First-principles data

DFT (PBE) gives orthorhombic HfPtSi in Pnma a volume of 16.2 A^3/atom. In experiments on it, the volume is 15.91 Å³/atom (diffraction).
PET-OMat-S (machine-learned potential) predicts that Mg3ZnO4 in Pm-3m (-4.5% uniaxial strain along [111]) has a volume of 9.5 A^3/atom.
DFT (PBEsol) gives tetragonal RuVSi$_{4}$ in P4/mmm a volume of 14.4 A^3/atom.
r2SCAN meta-GGA predicts that rhombohedral BiSb in R3m has a volume of 34.1 A^3/atom.